At the DFT (PBEsol) level, Gd2AuBi4 (space group P-4m2) shows a formation energy of -0.62 eV per atom.
At the GW (G0W0 from PBE) level, ordered SnS₀.₂₅Se₀.₂₅Te₀.₅ (space group Pm, #6) (+1.6% biaxial strain in the (001) plane) shows a calculated smallest direct gap of 1.185 eV.
At the DFT (PBE) level, a two-dimensional structure of GeBi₂SeTe₃ (remark: doubtful) shows an ionization energy of 5.87 eV.
When unstrained SnTe (rock salt, Fm-3m) is measured, the zone-centre TO phonon is 3.2 meV (4 K). At the DFT (PBE) level, SnTe (space group R-3m) (on the lattice of GeTe) (remark: without LO-TO splitting) shows a highest zone-center phonon of 91 cm⁻¹.
At the PET-MAD-S 1.6 (machine-learned potential) level, NaAsNI (space group R3m, #160) (remark: without LO-TO splitting) shows a highest zone-center phonon of 385 cm⁻¹.
According to PBE+U, Fe₂HoSrO₅ (space group P4/nmm, #129) has a formation energy of -2.59 eV per atom.
When unstrained MgO (cubic, Fm-3m) is measured, the band gap is 7.5 eV. According to B3LYP, MgO (space group F-43m, #216) (on the lattice of ZnO) has a calculated band gap of 5.70 eV.
According to PBE+U, CrK₂I₆O₁₈ (space group P-1, #2) has a magnetic moment of 0.07 μB per atom.
According to WC, ordered BaFe₂S₁.₅Se₁.₅ (space group Amm2, #38) (+4.5% shear strain between [010] and [001]) (remark: doubtful) has a density of states within about 0.4 eV of the Fermi level of 0.705 states/eV per atom, an energy relative to the unstrained cell of 3.184 meV/atom and a shear stress of 1.117 GPa.
At the DFT (PBEsol) level, Li3SbNi2O6 (space group C2/c) (remark: doubtful: the gap is so narrow that the bands may be inverted) shows an electron effective mass of 0.57 electron masses.
At the PET-OMAD-S+D3(BJ) (machine-learned potential) level, cubic TiS₂ (space group Fd-3m, #227) (+0.75% biaxial strain in the (001) plane) (remark: without LO-TO splitting) shows a highest zone-center phonon of 383 cm⁻¹.
According to HSE06@PBE, ordered Sn₁.₅Ge₁.₅N₄ (space group C2, #5) (+1% uniaxial strain along [100]) has a calculated smallest direct gap of 1.859 eV.
At the HSE06@PBE level, ordered WSe₁.₇₅Te₀.₂₅ (space group P3m1, #156) (-3.6% biaxial strain in the (0001) plane) shows a calculated band gap of 1.14 eV.
At the DFT (LDA) level, CuCdO₂ (space group R3m, #160) shows a density of states within about 0.2 eV of the Fermi level of 0.721 states/eV per atom, a mean Fermi velocity of 2.155 10⁵ m/s and a largest spin moment on one atom of 0.000 μB.
At the PET-OMat-S (machine-learned potential) level, RbAu (space group Pm-3m) (on the lattice of CsAu) shows a bulk modulus of 6 GPa.
According to HSE06@PBE, Zr₃Si₃N₈ (space group R3, #146) (-4.5% biaxial strain in the (0001) plane, other dimensions held) has a calculated smallest direct gap of 4.174 eV.
At the rev-vdW-DF2 level, TaWSe₂Te₂ (space group P3m1, #156) (at 8 GPa) shows a volume of 20.9 Å³ per atom.
According to PET-OMat-S (machine-learned potential), TaSiC₂ (space group P3m1, #156) has an elastic constant C44 of 30.07 GPa.
At the DFT (r2SCAN) level, polar orthorhombic ZrO₂ (-0.5% biaxial strain in the (001) plane) (remark: doubtful) shows an electron effective mass of 1.30 electron masses.
At the EAM (force field) level, CuAgCo₂ (space group P-6m2, #187) shows a shear modulus (Hill average) of 44.38 GPa, a Young's modulus (Hill average) of 120.5 GPa, an elastic constant C11 of 201.4 GPa, an elastic constant C12 of 124.1 GPa, an elastic constant C13 of 96.30 GPa and an elastic constant C33 of 230.1 GPa.
According to DFT (PBEsol), NiPdCo₂ (space group R-3m, #166) (-1% biaxial strain in the (0001) plane) has a density of states within about 0.2 eV of the Fermi level of 1.167 states/eV per atom, a spin polarisation near the Fermi level of -63.19 %, a largest spin moment on one atom of 1.738 μB, an energy relative to the unstrained cell of 3.438 meV/atom and a mean in-plane stress, positive in tension of -4.951 GPa.
According to DFT (PBE), Hg3SSeTe (space group P3m1) (remark: doubtful) has an elastic constant C44 of 11.66 GPa, a Poisson's ratio (Hill average) of 0.368, a longitudinal speed of sound in a polycrystal of 2.750 km/s, a transverse speed of sound in a polycrystal of 1.256 km/s and an elastic Debye temperature of 133.5 K.
At the PET-OMat-S (machine-learned potential) level, R8 Ge (space group R-3, #148) (-1.5% biaxial strain in the (11-20) plane) shows an energy relative to the unstrained cell of 3.360 meV/atom and a mean in-plane stress, positive in tension of -1.687 GPa.
At the revTPSS level, WHfO₅ (space group I4mm, #107) shows a calculated smallest direct gap of 1.593 eV.
Measurements on unstrained Si2N2O (Cmc21) find a volume of 11.70 Å³/atom (diffraction). According to DFT (PBE), sinoite (Si₂N₂O) (+2.4% biaxial strain in the (001) plane) has a volume of 12.8 Å³ per atom.
In experiments on Mg2GeO4 (olivine, Pnma), the density is 4.029 g/cm³ (single crystal, 298 K). According to DFT (PBEsol), Mg2GeO4 (space group P-3m1) has a density of 3.977 g/cm³, a mean distance to the nearest neighbour of 1.855 Å, a lattice constant a of 6.004 Å, a lattice constant c of 4.955 Å and a mean distance from the Ge site to its 4 nearest neighbours of 1.776 Å.
According to DFT (PBE), a two-dimensional structure of KI has an electron affinity of 1.65 eV.
At the LAK level, NbScSr₂O₆ (space group I4/m, #87) shows a volume of 13.4 Å³ per atom.
According to DFT (r2SCAN), cubic CsO₄Cl (-1% uniaxial strain along [110]) (remark: doubtful) has a hole mass (harmonic mean over directions) of 3.600 m_e.
According to SevenNet-0 (machine-learned potential), ZrGe2O6 (space group C222) has a volume of 19.9 Å³ per atom.
According to DFT (PBEsol), CoIrNi (space group P3m1, #156) (remark: doubtful) has a calculated band gap of 0.00 eV.
At the DFT (LDA) level, VMo₃S₇Se (space group Cm, #8) (at 4 GPa) (remark: doubtful) shows a density of states within about 0.4 eV of the Fermi level of 0.248 states/eV per atom.